With rev-vdW-DF2, we obtain for full-Heusler Ni2HfSn (Fm-3m) a lattice constant a of 6.241 Å. Measurements on Ni2HfSn (Fm-3m) find a = 6.24 Å (diffraction). With r2SCAN+D4, we obtain for MnSiO3 (P21/c, No. 14) a lattice constant a of 9.564 Å, a lattice constant b of 9.196 Å, a lattice constant c of 5.292 Å and a cell angle β of 102.96 degrees. With DFT (PBE), we obtain for rutile CrO2 (P42/mnm) a lattice constant a of 4.445 Å and a lattice constant c of 2.922 Å. In experiments on it, a = 4.41 Å. With B3LYP, we obtain for YAlO3 (Pnma) a lattice constant a of 5.377 Å, a lattice constant b of 7.415 Å and a lattice constant c of 5.207 Å. As measured, it has a = 5.32 Å (powder XRD, on the paper's own axes). Calculations on skutterudite CoSb3 with optB86b-vdW yield a lattice constant a of 9.063 Å. Experiment gives it a = 9.039 Å. Calculations on IrS2 (Pnma) with optB86b-vdW yield a lattice constant a of 19.926 Å, a lattice constant b of 3.591 Å and a lattice constant c of 5.654 Å. In experiments on IrS2 (Pnma), a = 19.791, b = 3.567, c = 5.624 Å (diffraction, on the paper's own axes). With RPBE, we obtain for Th3P4-type Nd3Te4 a lattice constant a of 9.647 Å. Experimentally, it has a = 9.43 Å (diffraction). With r2SCAN-L, we obtain for Cs4Ge(P2Se6)2 (Pca21, No. 29) a lattice constant a of 14.639 Å, a lattice constant b of 7.702 Å and a lattice constant c of 24.968 Å. When it is measured, a = 14.327, b = 7.62, c = 24.63 Å (293 K, diffraction, on the paper's own axes). With HSEsol, we obtain for VCo3 (P63/mmc, No. 194) a lattice constant a of 5.064 Å and a lattice constant c of 12.755 Å. Experiment gives VCo3 (P63/mmc) a = 5.032, c = 12.27 Å (diffraction). With DFT (r2SCAN), we obtain for BaH2 (Pnma, No. 62) a lattice constant a of 6.806 Å, a lattice constant b of 4.147 Å and a lattice constant c of 7.867 Å. In experiments on it, a = 6.81, b = 4.168, c = 7.87 Å (powder X-ray diffraction, on the paper's own axes). Calculations on YGa2 (P6/mmm, No. 191) with revTPSS yield a lattice constant a of 4.180 Å and a lattice constant c of 4.029 Å. Experimentally, it has a = 4.197, c = 4.094 Å (polycrystal, powder X-ray diffraction). Calculations on YbIn3 (Pm-3m) with MS2 yield a lattice constant a of 4.560 Å. In the lab, YbIn3 (Pm-3m) shows a = 4.616 Å (diffraction). With DFT (r2SCAN), we obtain for CaCl2-type CaBr2 a lattice constant a of 6.587 Å, a lattice constant b of 6.931 Å and a lattice constant c of 4.338 Å. Measurements on it find a = 6.584, b = 6.871, c = 4.342 Å (diffraction, on the paper's own axes). Calculations on rock-salt CsH (Fm-3m) with AM05 yield a lattice constant a of 6.399 Å. In the lab, CsH (Fm-3m) shows a = 6.39 Å (powder, 300 K). With r2SCANh, we obtain for rhombohedral KIO3 a lattice constant a of 6.250 Å and a lattice constant c of 7.908 Å. With r2SCAN+rVV10, we obtain for Cu3Mg(OH)6Cl2 (P-3m1, No. 164) a lattice constant a of 6.196 Å and a lattice constant c of 5.717 Å. In experiments on Cu3Mg(OH)6Cl2 (P-3m1), a = 6.273, c = 5.747 Å (293 K, diffraction).